Computed values

| Crystal | Space group | Case | Theory | Result | lab value |
|---|---|---|---|---|---|
| Ca3SnS4 | #221 | - | r2SCAN | volume 23 Å3/atom | - |
| Rb2BiNbO6 | #38 | - | HSE06 | calculated band gap including spin-orbit coupling 0.30 eV | - |
| Cs3CuMoSeS4 | #11 | - | r²SCAN+rVV10 | total magnetic moment per atom 0.0 Bohr magnetons per atom | - |
| CsTi6O6N3 | P-31m | - | r2SCAN | average surface energy γ_avg of the Wulff particle 0.56 J/m2; Wulff area fraction of the main facet family 54 %; ECS flatness 2.72; elongation of the equilibrium morphology 1; ECS sphericity 0.75; formation energy of a 5-nanometer particle -2.576 eV/atom | - |
| Pt3Ti2Ta2O12 | #201 | - | r2SCAN | total magnetic moment per atom 0.0 Bohr magnetons per atom | - |
| CaSc2O3F | Cmcm | - | PBEsol | shear elastic modulus 74 GPa; Young's modulus of elasticity 188 GPa | - |
| Hf11Au6N6 | #63 | - | r2SCAN | E_form -1.3 eV/atom | - |
| LuZrBe2Si2 | #164 | - | r2SCAN | total magnetic moment per atom 0.0 Bohr magnetons per atom | - |
| Ba2Nd2Mg2H | #82 | - | r²SCAN+rVV10 | ρ 4.30 g/cm^3; decomposition energy (negative if stable) 75 meV/atom; Fermi-level density of states 0.85 per eV per atom | - |
| YPtPb | #216 | - | PBEsol | compression modulus 95 GPa | - |
| NaCu3Sn2O6 | #12 | - | HSEsol | total magnetic moment per atom 0.0 Bohr magnetons per atom | - |
| Mo2GaB2 | #127 | (310) slab | r2SCAN | γ_surf 2.2 J/m2 | - |
| Pt6Si2P | #139 | - | r2SCAN | volume 16 Å3/atom | - |
| La3Mg3Ni2Zn | #189 | - | PBEsol | E_form -0.2 eV/atom | - |
| Bi2GeMoO8 | #11 | - | HSE06 | calculated E_g^dir 4.32 eV | - |
| CuAl2PN4 | #121 | (101) slab | r2SCAN | E_vac − E_VBM 4.7 eV | - |
| Ba2Ca13Pt6In3 | #12 | - | PBEsol | shear elastic modulus 19 GPa; Young's modulus of elasticity 49 GPa | - |
| Co2NiGe3 | Pnma | - | r2SCAN | total magnetic moment per atom 0.0 Bohr magnetons per atom | - |
| pyroxmangite (MnSiO3) | P-1 | - | r²SCAN+U | volume 12 Å3/atom | volume 11.60 Å³/atom (diffraction) |
| Sc3Hf2N5 | #139 | - | r2SCAN | volume 11 Å3/atom | - |
| NaLi3Cd2In4S10 | #4 | substitutional Zn impurity at the In site | the study of a defect (r²SCAN+rVV10, against HSE06's band edges, with one trapped carrier's self-interaction removed) | defect formation energy (DFE) with E_F at the center of the band gap, under defect-favoring growth conditions 0.51 eV | - |
| Tl2Co5O10 | P-1 | (001) surface | r2SCAN | E_vac − E_VBM 4.8 eV | - |
| Sc4MgCl | #187 | - | r²SCAN+rVV10 | ρ 2.94 g/cm^3; decomposition energy (negative if stable) 100 meV/atom; atomisation energy per atom 3.82 eV/atom; Fermi-level density of states 0.82 per eV per atom | - |
| BiAs3O6 | #212 | - | r²SCAN+rVV10 | calculated energy band gap 3.5 eV | - |
| NiRhAl2 | #225 | - | r2SCAN | ρ 7.10 g/cm^3; atomisation energy per atom 5.18 eV/atom; Fermi-level density of states 0.60 per eV per atom | - |
| Zr3W2Si3C | #193 | - | r2SCAN | total magnetic moment per atom 0.0 Bohr magnetons per atom | - |
| perovskite CdVO3 | Pnma | - | r²SCAN+U | ρ 6.58 g/cm^3; decomposition energy (negative if stable) 45 meV/atom | - |
| 4H-GaAs | - | - | LDA | shear elastic modulus 46 GPa; Young's modulus of elasticity 113 GPa | GaAs (F-43m): shear modulus 48.7 GPa, Young's modulus 118 GPa |
| Ca2PtSi3 | #69 | - | r2SCAN | mean energy for a set of vacant lattice sites 2.01 eV | - |
| La2BiO2 | #63 | - | r²SCAN+rVV10 | volume 23 Å3/atom | - |
| MoO3 | #198 | - | HSE06 | calculated E_g^dir 4.12 eV | MoO3 (orthorhombic alpha-MoO3, Pnma): smallest direct gap 3.2 eV (nanostructure, diffuse reflectance spectroscopy) |
| Ag2CdSiS4 | #7 | - | r2SCAN | total magnetic moment per atom 0.0 Bohr magnetons per atom | - |